According to r2SCAN+D3(BJ)-ATM, MgSrO2 (space group P4/mmm) has a cell volume per atom of 14 A^3/atom.

According to DFT-LDA, Co2Rh2SrBaAs4 (space group C222) has a cell volume per atom of 19 A^3/atom.

At the r²SCAN level, CdGe2SiP4 (space group Fmm2) shows a cell volume per atom of 20 A^3/atom.

At the HSE level, MoW4Nb (space group C2/m) (under uniaxial strain of +1.5% in the [010] direction) shows a cell volume per atom of 16 A^3/atom.

According to rev-vdW-DF2, PtHfS2Se2 (space group Cm) has a cell volume per atom of 22 A^3/atom.

At the HSE level, Mg2Cd2SSe3 (space group P3m1) shows a cell volume per atom of 27 A^3/atom.

At the GGA-PBEsol level, GeSi4 (space group Imma) shows a cell volume per atom of 21 A^3/atom.

At the r2SCAN+rVV10 level, Sc2O2Se (space group P-3m1) shows a cell volume per atom of 14 A^3/atom.

According to GFN1-xTB (tight binding), Al3Ga2NPAs3 (space group Cm) has a cell volume per atom of 20 A^3/atom.

Experiment gives MoF5 (C2/m) a volume of 14.65 Å³/atom (diffraction). According to DFT-LDA, MoF5 (space group C2/c) has a cell volume per atom of 12 A^3/atom.

At the MACE-MPA-0 (machine-learned potential) level, NaSr2InI2Br4 (space group P1) (at 0.5 GPa) shows a cell volume per atom of 40 A^3/atom.

At the r2SCAN+SOC level, AuAgY2Sr2Se6 (space group Amm2) shows a cell volume per atom of 26 A^3/atom.

According to GGA-PBEsol, Ti2TaB6 (space group P6/mmm) has a cell volume per atom of 9 A^3/atom.

According to r2SCAN+D3(BJ)-ATM, MgAgAs-type PtTiGe (under uniaxial strain of +1.5% in the [110] direction) has a cell volume per atom of 17 A^3/atom.

According to AM05, Zn6Se5O (space group Pm) has a cell volume per atom of 20 A^3/atom.

At the DFT-LDA level, Pb2SnSi (space group R3m) shows a cell volume per atom of 33 A^3/atom.

According to r²SCAN, ScAgSe2 (space group R-3m) has a cell volume per atom of 22 A^3/atom.

In the lab, SnAg2BaS4 (I222) shows a volume of 24.78 Å³/atom (diffraction). According to r²SCAN, SnAg2BaS4 (space group I222) has a cell volume per atom of 25 A^3/atom.

At the SOGGA level, Al4Ag3Zn5 (space group Cm) shows a cell volume per atom of 15 A^3/atom.

According to GGA-PBEsol, Ga2Pd3 (space group I4/mmm) has a cell volume per atom of 14 A^3/atom.

At the SG4 level, Sc2CaSrP2O2 (space group Pm) shows a cell volume per atom of 22 A^3/atom.

At the GGA-PBEsol level, SnIrCa (space group P4/nmm) (under 1.5 GPa pressure) shows a cell volume per atom of 22 A^3/atom.

At the r2SCANh level, OsFrF6 (space group R-3m) (ε_biax = +1% in the (10-10) plane) shows a cell volume per atom of 20 A^3/atom.

At the DFT-LDA level, HfIrAuIn (space group F-43m) shows a cell volume per atom of 17 A^3/atom.